Benchmark for KLiS (P4/nmm)

Lattice constant a
- calculated, DFT-HSE06: 4.307 Å
- calculated, DFT-PBEsol: 4.272 Å
- measured: 4.318 Å (anti-PbFCl)

Lattice constant c
- calculated, DFT-HSE06: 6.968 Å
- calculated, DFT-PBEsol: 6.911 Å
- measured: 6.962 Å (X-ray diffraction)